We ran LAK on TiCoNi2 (space group P4/mmm) (remark: doubtful) and found that its mean atomic volume is 12.1 Å³/atom.

We ran r²SCAN+D3(BJ) on Ti2Cl3Br3 (space group Amm2) (under biaxial strain of -1.5% in the (010) plane) and found that its mean atomic volume is 25.3 Å³/atom.

As measured, Bi (R-3m) at ambient pressure has a volume of 35.39 Å³/atom (diffraction). When Bi (elemental bismuth) (space group Pnma) (under an applied pressure of 2 GPa) is calculated with PBEsol, the mean atomic volume is 31.4 Å³/atom.

We ran r2SCAN on WTiSiC3 (space group P3m1) and found that its mean atomic volume is 12.1 Å³/atom.

We ran PBEsol on CrO (chromium monoxide) (space group P42/mmc) (under biaxial strain of -2.4% in the (001) plane) and found that its mean atomic volume is 10.5 Å³/atom.

When CuAu5In2 (space group Pmm2) (under biaxial strain of +1% in the (010) plane) is calculated with r2SCAN, the mean atomic volume is 17.9 Å³/atom.

We ran r2SCAN on Ga2In2B2AsSb5 (space group Pmm2) (under an applied pressure of 4.5 GPa) and found that its mean atomic volume is 24.2 Å³/atom.

When Y4PtGa3 (space group Imm2) is calculated with PET-MAD-S 1.6 (machine-learned potential), the mean atomic volume is 23.5 Å³/atom.

We ran PBEsol on Ag3Cu5 (space group P2/m) (under biaxial strain of +1.5% in the (001) plane) and found that its mean atomic volume is 13.6 Å³/atom.

When SrAlB2O6 (space group R-3) is calculated with r2SCAN, the mean atomic volume is 10.8 Å³/atom.

We ran r2SCAN on PbCd6S3Se4 (space group R3m) and found that its mean atomic volume is 22.7 Å³/atom.

We ran PET-OMat-S (machine-learned potential) on TaPd6Al (space group P4/mmm) and found that its mean atomic volume is 15.2 Å³/atom.

We ran PBEsol on Cd7S5SeTe (space group R3m) and found that its mean atomic volume is 21.1 Å³/atom.

When PbSeS (space group P2/m) is calculated with r2SCAN, the mean atomic volume is 29.9 Å³/atom.

When Zr3Ru2Cu (space group P4/mmm) is calculated with r2SCAN, the mean atomic volume is 17.3 Å³/atom.

When Pt5SnSb (space group P4/mmm) is calculated with r2SCAN, the mean atomic volume is 17.6 Å³/atom.

We ran r²SCAN+D3(BJ) on NOClF4 (space group I4cm) (at 0.5 GPa) and found that its mean atomic volume is 13.4 Å³/atom.

When InGaAl4P2As4 (space group C2/m) is calculated with r2SCAN, the mean atomic volume is 18.4 Å³/atom.

We ran r2SCAN on In2Se3S2 (space group Cm) and found that its mean atomic volume is 26.5 Å³/atom.

When Ta4ZrFe5 (space group P4/mmm) (under an applied pressure of 6 GPa) is calculated with HSE06 (remark: doubtful), the mean atomic volume is 15.0 Å³/atom.

We ran r2SCAN on AuInSe2 (space group R-3m) and found that its mean atomic volume is 22.2 Å³/atom.

In experiments on unstrained MgTe (P63mc), the volume is 33.00 Å³/atom (diffraction). We ran HSE06 on B1 magnesium telluride (uniaxial [001] strain of +0.5%) and found that its mean atomic volume is 26.1 Å³/atom.

When ZnGaAsS (space group R3m) (under biaxial strain of -1.6% in the (0001) plane) is calculated with PBEsol, the mean atomic volume is 20.5 Å³/atom.

When W2Ru4IrPt (space group P1) is calculated with PET-MAD-S 1.6 (machine-learned potential), the mean atomic volume is 14.2 Å³/atom.